Calculated properties

Compound, Symmetry, System, Theory, Remark, Result, expt.
orthorhombic HfO4Zr (100), Cmmm, 6.8 Å thick film, AM05, -, calculated band-gap energy 3.95 eV, -
monoclinic Bi4S3Te3, Cm, "2D sheet, 1 monolayer", r2SCAN+rVV10, doubtful: it includes the strain energy of another functional's geometry, formation energy per atom -0.28 eV/atom, -
rhombohedral Al5InO12Sc2, R3, -, MACE-MPA-0 (machine-learned potential), -, Hill shear modulus 101.8 GPa; Young's modulus E in the Hill approximation 258.5 GPa; C11 370.6 GPa; C12 159.0 GPa; C13 95.56 GPa; C33 276.8 GPa, -
monoclinic HfO2, P21/c, "Hf_i⁰ defect, periodic cell with 24 atoms", HSE06@PBE, -, calculated largest spacing between adjacent energy levels near the Fermi level 3.268 eV; calculated HOMO-LUMO gap 0.812 eV, undoped HfO2 (P21/c): band gap 5.9 eV
cubic AuCoCuIn (110), F-43m, 4.3 Å thick film, PW91, doubtful, net magnetization 0.32 μB per atom, -
PdPtS2Te2, -, 2D sheet, RPBE, -, electron affinity χ 3.68 eV, -
orthorhombic GeMgO4Zn, Imma, "H_i⁰ defect, periodic cell with 28 atoms", GGA-PBEsol, -, max. displacement of host atoms 0.375 Å, -
orthorhombic O4SiSn (010), Cmmm, 9.7 Å thick film, HSE06@PBE, -, electron affinity χ 5.26 eV, -
monoclinic In6SSe5, Cm, -, PBE+D3(BJ), -, m_e* 0.07 m_e, -
PtCuAl3, P3m1, "neutral Cu-on-Pt antisite, 30-atom cell, from the pure elements", GGA-PBE, -, defect formation enthalpy ΔH_f 2.19 eV, -
rhombohedral AlRu, R-3m, -, SCAN, -, electronic DOS in a window of about ±0.4 eV centered on the Fermi energy 0.715 states/eV per atom, -
hexagonal LiSe, P63/mmc, -, r²SCAN, -, formation energy per atom -1.03 eV/atom, -
CdMg4O5, I-4m2, "N substituting for O (site 3 of 3), 10% N", mBJ, -, total spin magnetic moment of the cell 1 Bohr magnetons; largest on-site spin moment 0.556 Bohr magnetons, -
chalcopyrite GeP2Zn (110), I-42d, 9.7 Å thick film, LDA, -, γ_surf 1.01 J/m^2, -
monoclinic InN4ScY2 (010), C2/m, 5.0 Å thick film, HSE03, "doubtful: the step to a band edge, which was taken from another method's bands, may not hold here", electron affinity χ 2.86 eV, -
wurtzite AlP (11-20), -, 9.7 Å thick film, HSE06@PBE, -, VBM depth below vacuum 6.27 eV, -
monoclinic Ge2STe (010), Cm, 11.9 Å thick film, PET-OMat-S (machine-learned potential), -, γ_surf 0.24 J/m^2, -
gamma-N5P3, -, -, LAK, doubtful: it includes the strain energy of another functional's geometry, formation energy per atom -0.37 eV/atom, N5P3 (phase not stated): formation enthalpy -71.4 kcal/mol (relative to white phosphorus)
trigonal AsGa6P5, P3m1, "As_Ga⁰ defect (site 2 of 6), 36-atom supercell, referenced to the pure elements", GGA-PBEsol, -, defect formation enthalpy ΔH_f 2.28 eV, -
FeOCl-type INZr, -, -, r2SCAN+rVV10, -, m_e* 0.45 m_e, -
monoclinic BiNbO4 (010), P2/c, 11.5 Å thick film, HSE06@PBE, -, electron affinity χ 3.75 eV, -
monoclinic AgGaSeTe (010), Cm, 5.9 Å thick film, GGA-PBEsol, "doubtful: the cells may differ in a second way, such as a distortion that only some of them made, so their differences needn't come from the stated change", γ_surf 0.58 J/m^2, -
orthorhombic CuPdSn2 (010), Pnnm, 3.5 Å thick film, RPBE, -, calculated band-gap energy 0.00 eV, -
orthorhombic TaW, Cmmm, -, GGA-PBEsol, -, atomic volume 16.5 Å³ per atom, -